Formula & Symmetry & System & Method & Volume per atom [Å³/atom] & experiment \\
\hline
Ta$_5$Fe & #123 & under biaxial strain of -2.4% in the (100) plane & EAM (force field) & 16 & - \\
Ba2Cu3AgO4 & C2/m & -1% uniaxial strain along [010] & r2SCAN+rVV10 & 17 & - \\
Na$_2$AgAsSe$_4$ & #82 & - & BEEF-vdW & 28 & - \\
L21 MnPd$_2$In & - & under 2.5 GPa & PET-OMat-S (machine-learned potential) & 16 & - \\
titania & #59 & - & PET-OMat-S+D3(BJ) (machine-learned potential) & 11 & TiO2 (P42/mnm): volume 10.39 Å³/atom (300 K, diffraction) \\
RbPN$_2$ & #140 & - & DFT (r2SCAN) & 21 & - \\
TiCu$_2$ & #191 & - & DFT (r2SCAN) & 13 & - \\
In4P3Sb & Amm2 & - & optPBE-vdW & 29 & - \\
BaAsH & #11 & - & DFT (r2SCAN) & 26 & - \\
KCu$_4$S$_3$ & #123 & - & DFT-LDA & 16 & - \\
BaAlSb$_2$O$_8$ & #164 & - & DFT (r2SCAN) & 16 & - \\
Ta$_4$NbW & #12 & under biaxial strain of +0.8% in the (010) plane & hybrid DFT (HSE06) & 18 & - \\